First-principles data

rhombohedral Sr-Co-Ag compound Sr4CoAg3 [R-3m]
functional: r²SCAN
remark: not the ground state
D_calc: 5.218 g/cm3
⟨dNN⟩: 3.327 Å
cell parameter a: 5.484 Å
cell length c: 26.87 Å
mean bond length between the Co site and its 8 nearest neighbours: 3.347 Å

trigonal scandium hafnium nitride Sc2Hf3N4 [P-3m1]
functional: HSEsol
calculated energy band gap: 0.0 eV

monoclinic indium aluminum arsenide In2AlAs3 [Cm], in the unit cell of In2AlSb3
functional: v2-sregTM
calculated energy band gap: 0.0 eV

orthorhombic lutetium aluminum silicide Lu2AlSi2 [Immm]
functional: HSE06
average DOS within approximately ±0.2 eV of the Fermi level: 0.368 states/eV per atom

tetragonal gallium bismuth antimonide Ga4Bi3Sb [I4mm]
functional: HSE06
calculated energy band gap: 0.0 eV

Ru3Ir2Cu2 [R-3m]
functional: optB86b-vdW
average DOS within approximately ±0.2 eV of the Fermi level: 0.874 states/eV per atom

monoclinic Br2 Cl2 I2 Rb2 Te1 [C2/m], -1.5% [010] uniaxial strain
functional: HSE06
calculated energy band gap: 2.5 eV

MgZnMo2O8 [P2]
functional: r²SCAN
formation energy: -2.3 eV per atom

monoclinic zirconium titanium platinum silicide ZrTi2PtSi4 [Pm]
functional: optPBE-vdW
remark: doubtful: it includes the strain energy of another functional's geometry
formation energy: -0.5 eV per atom

tetragonal Mg1 Mn4 Se2 Te3 [I-4m2]
functional: MACE-MPA-0 (machine-learned potential)
volume: 31 Å³/atom

trigonal hafnium tin selenide HfSn4Se10 [P-3m1], under biaxial strain of -0.5% in the (0001) plane
functional: LDA
electron band mass: 0.41 m_e

hexagonal dicobalt boride (Co2B) [P6_3/mmc], in the unit cell of Pt2B
functional: SCAN
average DOS within approximately ±0.2 eV of the Fermi level: 0.681 states/eV per atom
spin polarization near the Fermi level: -49.46 %
largest single-site spin moment (m_max): 1.517 μ_B
lab value: unstrained Co2B (tetragonal I4/mcm): ordered moment = 0.76 μB (for Co, magnetization)